Task: estimate the DFT-HSE06 result for 36H-carborundum (biaxially strained by -0.75% in the (0001) plane).
Answer: volume 10.1 Å³ per atom
Experimentally, unstrained SiC (P3m1) has a volume of 10.33 Å³/atom (diffraction).